[HSE06] In₂GaAs₃ (space group I4̄m2, No. 119): calculated band gap = 0.63 eV
[WC] CsCl-type ZrRu: calculated band gap = 0.00 eV
[PBE] CsO₃Br (space group R3m, No. 160): calculated band gap = 4.12 eV
[optB88-vdW] AgScO₂ (space group P6₃/mmc, No. 194): calculated band gap = 2.32 eV [lab value: AgScO2 (R-3m): optical gap 3.8 eV (powder, diffuse reflectance)]
[GW (G₀W₀@PBE)] rock-salt SrSe (space group Fm3̄m, No. 225): calculated band gap = 3.46 eV [lab value: band gap 3.81 eV (NaCl type, single crystal, 2 K, indirect, X conduction band to Γ valence band)]
[HSE06] zinc-blende GaAs (space group F-43m): calculated band gap = 1.40 eV [lab value: band gap 1.42 eV (300 K, bulk)]
[HSE06@PBE] MgZn2S3 (space group I-4m2): calculated band gap = 3.65 eV
[HSE06@PBE] YGaN₂ (space group P3m1, No. 156), -2.25% biaxial strain in the (11-20) plane, other dimensions held: calculated band gap = 2.07 eV
[r²SCANh] Cd₃HgTe₄ (space group P4̄3m, No. 215): calculated band gap = 1.27 eV [lab value: Cd0.75Hg0.25Te (alloy, F-43m): optical gap 1.03 eV (film, electrodeposited, annealed at 300 C, optical absorption)]
[HSEsol] Ga2PSb (space group P-4m2), on the lattice of In2PSb: calculated band gap = 0.00 eV
[r²SCAN+rVV10] GaAlN₂ (space group P4/mmm, No. 123), +1.5% uniaxial strain along [110], other dimensions held: calculated band gap = 1.55 eV
[rSCAN] silver subfluoride (Ag₂F) (space group P3̄m1, No. 164): calculated band gap = 0.00 eV [lab value: band gap 0 eV (hexagonal, a metal, no gap)]
[GW (G₀W₀@PBE)] zinc-blende AlAs (space group F-43m), +2.25% uniaxial strain along [111], other dimensions held: calculated band gap = 2.01 eV [lab value: unstrained AlAs (zinc blende, F-43m): band gap 2.15 eV (300 K, indirect)]
[PBE] Mg₃Sb₂ (space group C2/m, No. 12) (remark: doubtful: the gap is so narrow that the bands may be crossed or inverted): calculated band gap = 0.10 eV [lab value: Mg3Sb2 (hexagonal, P-3m1): band gap 0.82 eV]
[r2SCAN] NiAs-type IrSn, +0.8% biaxial strain in the (0001) plane: calculated band gap = 0.00 eV
[PBE] antifluorite Rb₂Te (space group Fm3̄m, No. 225): calculated band gap = 1.91 eV [lab value: Rb2Te (phase not stated): band gap 3.3 eV]
[GW (G₀W₀@PBE)] zinc-blende InP (space group F-43m), +2% biaxial strain in the (110) plane, other dimensions held: calculated band gap = 0.94 eV [lab value: unstrained InP (F-43m): band gap 1.35 eV (300 K)]
[PBEsol] ZrSiC2 (space group P63mc): calculated band gap = 0.78 eV
[GW (G₀W₀@PBE)] Na2Te (space group Fm-3m), -2% uniaxial strain along [001]: calculated band gap = 3.48 eV
[PBE] CaMgSi₂O₆ (space group R3̄, No. 148), on the lattice of CaMgC2O6: calculated band gap = 5.51 eV
[GW (G₀W₀@PBE)] GaBP2 (space group P-4m2): calculated band gap = 1.03 eV
[PBEsol] HfSiC₂ (space group P3m1, No. 156), -1.6% biaxial strain in the (0001) plane: calculated band gap = 0.91 eV
[PBEsol+D3(BJ)] NaGaTe₂ (space group I4̄2d, No. 122), on the lattice of CuGaTe2: calculated band gap = 2.22 eV
[PBEsol+D3(BJ)] CdCl2-type CdBr₂, +2.4% biaxial strain in the (0001) plane, other dimensions held: calculated band gap = 2.47 eV [lab value: unstrained CdBr2 (R-3m): band gap 4.5 eV]
[HSE06@PBE] Na₃LiF₄ (space group Pm3̄m, No. 221): calculated band gap = 8.88 eV
[HSE06+D3(BJ)] stishovite (SiO₂) (space group P4₂/mnm, No. 136): calculated band gap = 7.49 eV [lab value: optical gap 8.75 eV (single crystal, 290 K, optical absorption threshold)]
[HSE06@PBE] RbO₃Cl (space group R3m, No. 160), on the lattice of RbO3Br: calculated band gap = 6.97 eV
[PBE] defect chalcopyrite HgGa₂Te₄ (space group I4̄, No. 82): calculated band gap = 0.65 eV
[GW (G₀W₀@PBEsol)] ScInAlN3 (space group P3m1), +2% uniaxial strain along [0001]: calculated band gap = 2.81 eV
[PBE] hcp Mg, +3% biaxial strain in the (10-10) plane: calculated band gap = 0.00 eV [lab value: unstrained Mg (P63/mmc): band gap 0 eV (a metal, no gap)]
[PBEsol] InAlPSb (space group P3m1), on the lattice of GaAlPSb: calculated band gap = 0.00 eV
[r2SCAN] PtCu₃ (space group Pmmm, No. 47): calculated band gap = 0.00 eV [lab value: PtCu3 (disordered fcc (A1), Fm-3m): band gap 0 eV (metallic, no gap)]